First-principles data

As measured, WS2 (P-6m2) has an optical gap of 2.0 eV (film, 1 layer, photoluminescence). We ran LDA+SOC on WS2 (space group P-6m2) and found that its calculated electronic band gap is 1.23 eV.

When ordered ScSb0.5As0.25P0.25 (space group P-3m1) is calculated with HSE06 hybrid DFT, the calculated electronic band gap is 0.00 eV.

When Ag4SeF2 (space group I4/mmm) is calculated with vdW-DF-cx, the calculated electronic band gap is 0.67 eV.

When Ba2IrPdIn4 (space group Amm2) is calculated with DFT (PBEsol), the calculated electronic band gap is 0.00 eV.

We ran r²SCAN+D3(BJ) on ordered Mg0.5Cd0.5Sn2O3 (space group Pm) (+1% biaxial strain parallel to (001)) and found that its calculated electronic band gap is 0.44 eV.

When Ag2SnSTe2 (space group P3m1) is calculated with r²SCAN-L, the calculated electronic band gap is 0.00 eV.

We ran r2SCAN meta-GGA on ScTi2As (space group Cmcm) and found that its calculated electronic band gap is 0.00 eV.

When Ti5VAlC3 (space group R3m) is calculated with BEEF-vdW, the calculated electronic band gap is 0.00 eV.

When Ti2Nb2CrN5 (space group R-3m) (R-3m site ordering, fraction of unlike pairs = 29%) is calculated with HSE06 hybrid DFT, the calculated electronic band gap is 0.00 eV.

We ran HSE03+SOC on Zr4Ta2SiC4 (space group C2/m) (at 4 GPa) and found that its calculated electronic band gap is 0.00 eV.

When Ta4WSSe9 (space group R3m) is calculated with DFT-LDA, the calculated electronic band gap is 0.00 eV.

When C16H12N8Se2 (space group P-1) is calculated with r²SCAN+D3(BJ), the calculated electronic band gap is 2.09 eV.